Calculated properties

We ran DFT (PBEsol) on cubic perovskite BaNbO3 in No. 221 (under biaxial strain of +1% in the (111) plane) and found that its volume is 13.7 Å³/atom. In experiments on unstrained BaNbO3 (Pm-3m), the volume is 13.18 Å³/atom (diffraction).
When the strontium hafnium lead oxide SrHfPb2O6 in No. 216 is calculated with DFT (PBEsol), the volume is 14.4 Å³/atom.